DFT results

quartz (silica) [P3221, trigonal] was studied in GGA-PBEsol, where its unit cell dimension a equals 4.950 Å, its lattice parameter c equals 5.442 Å, its density ρ equals 2.592 g/cc, its average nearest-neighbor distance equals 1.619 Å and its min. internuclear distance equals 1.619 Å. Experiment gives it a = 4.91, c = 5.394 Å (quartz) and a density of 2.66 g/cm³ (quartz, specific gravity). Within GGA-PBE, the (11-20) facet of K2PtC2 [P-3m1, trigonal] (film thickness 5.2 Å) is found to have a surface energy γ of 0.3 J m⁻². Within GGA-PBEsol, the (11-20) facet of ordered Ta0.5Nb0.5N [P-6m2, hexagonal] (film thickness 8.9 Å) is found to have a work function Φ of 4.1 eV. Within GGA-PBE, Ni2GeSi [Pmc21] (remark: doubtful: it includes the strain energy of another functional's geometry) is found to have an E_form of -0.3 eV per atom. Within PBEsol+D3, the (11-20) facet of ordered Mg0.5Zn0.5O [P3m1, trigonal] (film thickness 6.6 Å) is found to have a calculated minimum direct band gap of 2.298 eV. Experimentally, Mg0.5Zn0.5O (alloy, P63mc) has a band gap of 4.5 eV (film). Within GGA-PBEsol, the Va_{Ti}× defect (site 2 of 2) in HfWTi2O8 [Cmm2, orthorhombic] (24-atom host supercell) is found to have a mean outward relaxation of the nearest neighbours around the defect of 0.159 Å and a greatest distance moved by any host atom of 0.247 Å. The (010) surface of HgP4 [P21/c] (7.8 Å film) was studied in PBE0@PBE, where its electron affinity equals 3.9 eV. The (11-20) facet of ordered Ta0.5Nb0.5C [R-3m, rhombohedral] (film thickness 6.3 Å) was studied in GGA-PBE (remark: doubtful: it includes the strain energy of another functional's geometry), where its surface energy γ equals 3.3 J m⁻². Within GGA-PBEsol, the (010) surface of CrFeB2 [Pmc21] (4.1 Å film) (remark: doubtful) is found to have a surface energy γ of 3.6 J m⁻². Within HSE, In substituting for Cd (site 2 of 2) in Cd2MnS3 [P3m1] (5.56% In) (remark: not the ground state; doubtful: the step to a band edge, which was taken from another method's bands, may not hold here) is found to have a calculated energy of the lowest unoccupied state relative to the highest occupied state of 0.000 eV. Within r²SCAN, InGaAl8P10 [Pm] is found to have a formation energy referenced to the R3m phases of GaAl4P5 and InAl4P5 of -0.999 meV/atom. The (100) facet of TiMoN [I-4m2, tetragonal] (film thickness 8.5 Å) was studied in GGA-PBE, where its work function Φ equals 3.7 eV. Within r²SCAN, the (100) surface of GaAlAs2 [Pmn21] (6.0 Å film) is found to have an electron affinity of 4.9 eV. Within HSE06@PBE, the (010) facet of BaNCSCl [P21/m, monoclinic] (film thickness 11.4 Å) is found to have an electron affinity of 1.1 eV. A film, in (0001) orientation, of cobalt (approx. thickness 12 Å, Ir instead of the outermost Co) was studied in DFT-LDA, where its density of states within about 0.2 eV of the Fermi energy equals 1.172 states/eV per atom, its near-EF spin polarization equals -16.87 % and its maximum spin magnetic moment on a single atom equals 1.659 μB. Within vdW-DF2, the (100) surface of BaSeO4 [Pnma] (13.7 Å film) is found to have an ionization potential (IP) of 5.8 eV. A neutral Zr vacancy in ZrO2 [Ccce] (under +2% of biaxial strain in the (110) plane, 24-atom cell) was studied in DFT-LDA, where its total magnetization of the cell equals 4 μB and its maximum spin magnetic moment on a single atom equals 0.509 μB. Within GGA-PBEsol, the Li_{i}× defect in La2ReO5 [P4/n, tetragonal] (32-atom cell, chemical potentials of the pure elements) is found to have a formation energy E_f of -0.3 eV. An ultrathin sheet of ordered In0.375Ga0.625Se [Cm, monoclinic] (2 monolayers) was studied in PBE+D3(BJ), where its average nearest-neighbor distance equals 2.514 Å, its out-of-plane distance between the outermost atoms equals 13.46 Å and its mean interlayer spacing ⟨d⟩ equals 8.117 Å. Within GGA-PBE, ordered InP0.5As0.5 [Pmn21, orthorhombic] is found to have a calculated VBM–CBM gap of 0.0 eV. A sheet of MnPS3 was studied in GGA-PBEsol (remark: not the ground state; doubtful), where its unit cell dimension a equals 5.967 Å. Within PW91, the (110) facet of chalcopyrite cadmium germanium arsenide (film thickness 16.8 Å) is found to have a calculated minimum direct band gap of 0.592 eV. Measurements on bulk CdGeAs2 (I-42d) find a band gap of 0.53 eV. Cs5RbCl6 [P-3m1] was studied in r²SCAN (remark: doubtful), where its hole effective mass (harmonic mean over directions) equals 6.346 m0. Within PBE+D2, Sc2In [P63/mmc, hexagonal] (remark: doubtful: it includes the strain energy of another functional's geometry) is found to have an E_form of -0.3 eV per atom. A film, in (11-20) orientation, of ordered Cd0.5Zn0.5O (approximately 8 Å thick, indexed in the ordered unit cell, with Hg on the outermost Cd sites) was studied in DFT-LDA, where its ionization potential (IP) equals 6.4 eV. Within BLYP+D3(BJ), In6SbAs4P [Cm] is found to have an E_form of -0.2 eV per atom. Bi substituting for Te in WSTe [P-6m2] (1 in 8) was studied in PBE+D3(BJ), where its unit cell dimension a equals 3.287 Å, its lattice parameter c equals 13.10 Å, its mean dopant-site bond length (CN = 3) equals 2.872 Å and its volumetric strain based on volume per atom equals -0.086 %. cubic perovskite SrFeO3 [Pm-3m] was studied in GGA-PBE, where its unit cell dimension a equals 3.852 Å. In experiments on it, a = 3.869 Å (perovskite, cubic or pseudocubic cell). Within GGA-PBE, the (11-20) facet of GaAl2Sb3 [P3m1, trigonal] (film thickness 6.5 Å) (remark: doubtful: it includes the strain energy of another functional's geometry) is found to have a surface energy γ of 0.6 J m⁻². The Zn_{i}× defect in Zn6STe5 [P-4m2, tetragonal] (24-atom host supercell) was studied in r²SCAN, where its greatest distance moved by any host atom equals 0.129 Å. Within GGA-PBE, the (10-10) facet of niobium carbide [P63/mmc, hexagonal] (film thickness 21.6 Å) is found to have a surface energy γ of 2.5 J m⁻². Experimentally, NbC (Fm-3m) has a mean surface energy of 2.35 J/m². The Cu_{i}× defect in marcasite iron disulfide [Pnnm, orthorhombic] (24-atom supercell, Fe-rich conditions) was studied in DFT-LDA (remark: doubtful: it includes the strain energy of another functional's geometry), where its formation energy E_f equals 2.4 eV.